We ran r2SCAN+rVV10 on Y4AgHg3 (I4/mmm) and found that its atomic volume is 24.6 A^3/atom.

When TaMo2B2 (P4/mbm) is calculated with r²SCAN, the atomic volume is 11.8 A^3/atom.

We ran r²SCAN on Mg3MnTe4 (P-3m1) and found that its atomic volume is 26.0 A^3/atom.

When ordered Ga0.75Al0.25Bi (P-43m) is calculated with HSE06, the atomic volume is 32.1 A^3/atom.

When Mg2HgTe3 (Cc) is calculated with HSE06, the atomic volume is 34.3 A^3/atom.

We ran r²SCAN on GdPd5Al2 (I4/mmm) and found that its atomic volume is 15.8 A^3/atom.

When ordered Mg0.5Hg0.25Cd0.25Se (I-42m) is calculated with HSE06, the atomic volume is 27.7 A^3/atom.

We ran r2SCAN+rVV10 on Cu3SiTe4 (I-42m) and found that its atomic volume is 25.2 A^3/atom.

When NaGaW2O8 (C2/c) is calculated with HSE06, the atomic volume is 15.0 A^3/atom.

We ran rev-vdW-DF2 on Bi2O2(C4O4) (P-1) (spin-paired calculation) and found that its atomic volume is 13.1 A^3/atom.

When Y2MgCu2 (P4/mbm) is calculated with r²SCAN, the atomic volume is 21.6 A^3/atom. Experimentally, it has a volume of 21.76 Å³/atom (diffraction).

When Li4Ni3Sn(PO4)4 (Pm) is calculated with r2SCAN+U, the atomic volume is 10.7 A^3/atom.

We ran r²SCAN on RbNdTe4 (P4/nbm) and found that its atomic volume is 37.3 A^3/atom. In the lab, it shows a volume of 36.10 Å³/atom (diffraction).

We ran r2SCAN+rVV10 on Ag2CdSnSeS3 (Pc) and found that its atomic volume is 25.0 A^3/atom.

When K2MnCr2S6 (C2/m) is calculated with r²SCAN, the atomic volume is 21.6 A^3/atom.

When Sc4GaS3 (Cmmm) is calculated with r²SCAN, the atomic volume is 18.6 A^3/atom.

When Y3GeN2 (P63/mmc) is calculated with r²SCAN, the atomic volume is 17.6 A^3/atom.

When tantalum disulphide (P6_3mc) is calculated with vdW-DF3-opt2, the atomic volume is 19.0 A^3/atom. When TaS2 (Fmm2) is measured, the volume is 35.06 Å³/atom (diffraction).

We ran r²SCAN on cuprite red copper oxide and found that its atomic volume is 12.8 A^3/atom. In the lab, it shows a volume of 12.96 Å³/atom (diffraction).

We ran r²SCAN on Ho2C2Te (C2/m) and found that its atomic volume is 19.5 A^3/atom.

When Mn5Co6Ga (Cmmm) is calculated with r²SCAN, the atomic volume is 11.4 A^3/atom.

We ran r2SCANh on LiHgPO4 (P-42_1m) and found that its atomic volume is 12.2 A^3/atom. Measurements on it find a volume of 12.14 Å³/atom (293 K, diffraction).

When ErNi5H6 (P3m1) is calculated with r²SCAN, the atomic volume is 8.0 A^3/atom.

When TaWSe4 (P-6m2) is calculated with optB86b-vdW, the atomic volume is 21.3 A^3/atom.